Calculated properties

MS2 predicts that Cu1 Te1 (Fm-3m) (remark: doubtful: it includes the strain energy of another functional's geometry) has a formation energy of 0.0 eV/atom. Experimentally, Cu1 Te1 (Pmmn) has a formation enthalpy of -23.19 kJ/mol (powder, 298 K, high-speed emf).

DFT-PBEsol predicts that a two-dimensional (2D) nanosheet of Cl6 Ir1 Ru1 (ε = +2% along the shortest lattice translation, zero transverse strain) has a theoretical band gap of 0.0 eV.